| Compound | Symmetry | Case | Functional | Remark | Result | observed |
|---|---|---|---|---|---|---|
| LaMn₄Zn₈ | I4/mmm, #139 | - | PBEsol | - | D_calc 7.482 g/cm³; average nearest-neighbor distance ⟨dNN⟩ 2.610 angstrom; lattice parameter a 8.847 angstrom; c-axis lattice parameter 5.000 angstrom; d_avg (Zn site to first-shell neighbours) 2.778 angstrom | - |
| Mg₃ZnSe₄ | P4/mmm, #123 | - | LDA | - | ΔHf -1.1 eV per atom | - |
| HfSi₃C₂Ge₂ | P3m1, #156 | - | PET-OMAD-S (machine-learned potential) | doubtful: it includes the strain energy of another functional's geometry | ΔHf 0.1 eV per atom | - |
| TaTi₂MoCN₃ | P3m1, #156 | - | PBE | - | ΔHf -0.8 eV per atom | - |
| Ga₃Ge₂ | R3̄m, #166 | - | LDA (VWN) | - | average DOS within approximately ±0.2 eV of the Fermi level 0.447 states/eV per atom | - |
| PtS2 | P-3m1 | - | vdW-DF-cx | - | C44 52.59 GPa; Poisson's ratio (Hill) 0.202 | - |
| BaPbHf2O6 | P4/mmm | - | optB88-vdW | - | computed band gap 3.5 eV | - |
| HfNb₃S₈ | Cmmm, #65 | - | MACE-MPA-0 (machine-learned potential) | - | ΔHf -1.0 eV per atom | - |
| Hf₂SnO₆ | P3̄m1, #164 | - | PW91 | - | hole effective mass mh* harmonically averaged over directions 0.985 m₀ | - |
| GeSe | - | sheet, -1.5% biaxial strain in its plane | LDA | - | ionization potential 4.3 eV | - |
| Nb₃W₄Mo | Cmm2, #35 | biaxially strained by +1% in the (001) plane | vdW-DF | - | computed band gap 0.0 eV | - |
| MgZnGe₂O₆ | R3, #146 | - | MACE-MPA-0 (machine-learned potential) | - | lowest zone-centre optic mode frequency (negative when imaginary) 144.0 cm-1 | - |
| Sr₂HfTiO₆ | Amm2, #38 | [001], [100] shear strain component = +4.5% | MACE-MPA-0 (machine-learned potential) | - | strain energy per atom 6.650 meV/atom; shear stress 3.541 GPa | - |
| ZnAl2Se4 | Fd-3m | - | PBEsol | - | D_calc 4.914 g/cm³; average nearest-neighbor distance ⟨dNN⟩ 2.477 angstrom; lattice parameter a 10.56 angstrom; mean Al-site bond distance (CN = 6) 2.549 angstrom | density = 4.84 g/cm³ (spinel, metastable high-pressure phase, X-ray density), a = 10.61 Å (diffraction) |
| K₂Zn₆O₇ | P4₂/mnm, #136 | biaxially strained by -0.75% in the (100) plane | r2SCAN | - | average volume per atom 13 Å3/atom | unstrained K2Zn6O7 (P42nm): volume = 13.20 Å³/atom (diffraction) |
| MnFeNi₂ | Cmmm, #65 | - | MEAM (force field) | - | Hill shear modulus 63.98 GPa; Hill Young's modulus EH 170.4 GPa; Poisson's ratio (Hill) 0.332; polycrystalline longitudinal elastic wave velocity vl 5.579 km/s; transverse elastic wave velocity in the polycrystal 2.798 km/s; elastic-constant Debye temperature TD 412.9 K | - |